Q: What does r²SCAN+rVV10 give for Th₂NdAs₃ (Immm, no. 71) (remark: 4f levels left out)?
A: The theoretical band gap is 0.0 eV.

Q: What does HSE give for BiBa₃N (P6₃/mmc, no. 194)?
A: The theoretical band gap is 1.4 eV.

Q: What does r²SCAN+rVV10 give for CaCu5-type Pt₅Sr?
A: The theoretical band gap is 0.0 eV.

Task: estimate the HSE result for Mn₃Nd₂Sb₄S₁₂ (P1̄, no. 2) (remark: 4f levels left out).
Answer: theoretical band gap 1.7 eV

Q: What does HSE give for Ta₄GdO₁₂ (Pm, no. 6)?
A: The theoretical band gap is 1.5 eV.

Task: estimate the GW (G0W0@r²SCAN) result for LaYO₄ (Cm, no. 8) (start: r²SCAN).
Answer: theoretical band gap 6.2 eV

Q: What does evGW0 give for BiLa₃O₇ (Cmcm, no. 63)?
A: The theoretical band gap is 3.3 eV.

Task: estimate the HSE result for CdCu₂O₄ (I4₁/a, no. 88).
Answer: theoretical band gap 1.8 eV

Task: estimate the an optimally tuned hybrid with spin-orbit coupling result for Mg₂Rb₂Te₃ (C2/c, no. 15).
Answer: theoretical band gap 3.8 eV

Q: What does HSE give for In₂La₂Ca₂N (I4/mmm, no. 139)?
A: The theoretical band gap is 0.0 eV.

Q: What does HSE give for BeHgSi₂N₄ (I4̄, no. 82)?
A: The theoretical band gap is 3.2 eV.

Q: What does r²SCAN+rVV10 give for Re₂Hg₅O₁₀ (P2₁/c, no. 14)?
A: The theoretical band gap is 1.8 eV.

Q: What does r²SCANh give for Ruddlesden-Popper Ba2SnO4 (I4/mmm)?
A: The theoretical band gap is 4.4 eV.

Task: estimate the HSE result for SnCdLi₂S₄ (Pmn2₁, no. 31).
Answer: theoretical band gap 3.1 eV
Measurements on SnCdLi2S4 (Pmn21) find a band gap of 3.26 eV (powder, diffuse reflectance).

Task: estimate the r²SCAN+U result for Li2NiO3 (C2/m).
Answer: theoretical band gap 1.6 eV

Q: What does HSE give for Nb2SbO6F (Imma)?
A: The theoretical band gap is 3.1 eV.

Q: What does HSEsol give for Ba₂AsCl (I4₁/amd, no. 141)?
A: The theoretical band gap is 1.0 eV.

Task: estimate the HSE result for RuCa₃NaO₆ (R3̄c, no. 167).
Answer: theoretical band gap 2.8 eV

Task: estimate the r²SCAN result for disodium tellurite (Na₂TeO₃) (P2₁/c, no. 14).
Answer: theoretical band gap 3.7 eV

Q: What does HSE give for hafnium carbodiimide (Hf(CN₂)₂) (Pbcn, no. 60)?
A: The theoretical band gap is 3.9 eV.

Q: What does PBE0 give for La2MgSnO6 (P21/c)?
A: The theoretical band gap is 6.6 eV.

Q: What does G0W0 with spin-orbit coupling give for VZn₂N₃ (Cmc2₁, no. 36)?
A: The theoretical band gap is 2.4 eV.
Experimentally, VZn2N3 (alloy, P63mc) has a band gap of 2.15 eV (film, optical transmittance edge).

Q: What does G0W0 with spin-orbit coupling give for barium niobium gallium silicate (Ba₃Ga₃NbSi₂O₁₄) (P321, no. 150)?
A: The theoretical band gap is 6.0 eV.

Q: What does DD-r²SCANH with spin-orbit coupling give for cesium tetraperoxotantalate(V) (Cs₃Ta(O₂)₄) (I4̄2m, no. 121)?
A: The theoretical band gap is 7.6 eV.

Q: What does HSE give for Ga₃Cu₃SiSe₈ (P4̄, no. 81)?
A: The theoretical band gap is 2.0 eV.

Task: estimate the HSE result for monoclinic MoY₂O₆.
Answer: theoretical band gap 3.4 eV

Task: estimate the HSE result for MgGeTeO₆ (P3̄1c, no. 163).
Answer: theoretical band gap 4.9 eV

Task: estimate the HSE result for Mg₂SrP₂ (P3̄m1, no. 164).
Answer: theoretical band gap 2.1 eV

Q: What does G0W0 with spin-orbit coupling give for Ti₄Sr₃BaO₁₂ (P4/mmm, no. 123)?
A: The theoretical band gap is 3.6 eV.
In the lab, Ba0.25Sr0.75TiO3 (alloy, Pm-3m) shows a band gap of 3.4 eV (film, UV-vis spectrophotometry).

Q: What does GGA-PBEsol give for InPt₂Pr₂ (P4/mbm, no. 127) (remark: 4f levels left out)?
A: The theoretical band gap is 0.0 eV.

Q: What does r²SCAN+rVV10 give for CaRh6Sn4 (P-6m2)?
A: The theoretical band gap is 0.0 eV.

Task: estimate the G0W0 with spin-orbit coupling result for CaYO₄B (Pnma, no. 62).
Answer: theoretical band gap 7.0 eV